{"compound": "LiBePdBr5", "space_group": "Pm", "system": "compare: mixture", "method": "PBE", "volume per atom (PBE) [Å^3/atom]": 31.04, "formation energy ΔE_f at the Perdew–Burke–Ernzerhof level [eV atom⁻¹]": -0.880}
{"compound": "monoclinic ordered AgTe0.25Se0.25S1.5", "space_group": "Cm", "method": "PBEsol", "ρ_calc [g cm⁻³]": 5.39}
{"compound": "tetragonal LiGeBO4", "space_group": "I-4", "method": "r2SCAN+rVV10", "volume [Å^3/atom]": 9.9, "measured": "volume 9.99 Å³/atom (diffraction)"}
{"compound": "hexagonal NaN3", "space_group": "P-6m2", "method": "r2SCAN", "ρ_calc [g cm⁻³]": 1.88, "decomposition energy (negative if stable) [meV atom⁻¹]": 30, "cohesive energy per atom [eV atom⁻¹]": 3.96, "measured": "NaN3 (F5_1, trigonal, R-3m): density 1.846 g/cm³"}
{"compound": "Hg2CdCl4", "space_group": "C2/m", "method": "DD-RSH-CAM with spin-orbit coupling", "calculated energy by which the lowest direct gap exceeds the band gap with the DD-RSH-CAM functional [eV]": 0.28}
{"compound": "hexagonal BaHI", "space_group": "P-6m2", "method": "r2SCAN+rVV10", "volume [Å^3/atom]": 29.3, "measured": "BaHI (P4/nmm): volume 30.56 Å³/atom (diffraction)"}
{"compound": "orthorhombic NbPdGe", "space_group": "Pnma", "method": "r2SCAN", "spin polarization of the current (negative for minority spin) [%]": 0.0, "minimum plasma frequency over all directions [eV]": 2.51, "free-carrier plasma frequency along the direction where it is highest [eV]": 2.82, "ρ × λ [10⁻¹⁶ Ω m²]": 19.8, "(ρλ)_min (best transport axis) [10⁻¹⁶ Ω m²]": 18.3, "resistivity × electron MFP, worst axis [10⁻¹⁶ Ω m²]": 23.6}
{"compound": "monoclinic Th2Mo2C3", "space_group": "C2/m", "method": "r2SCAN", "volume [Å^3/atom]": 16.1}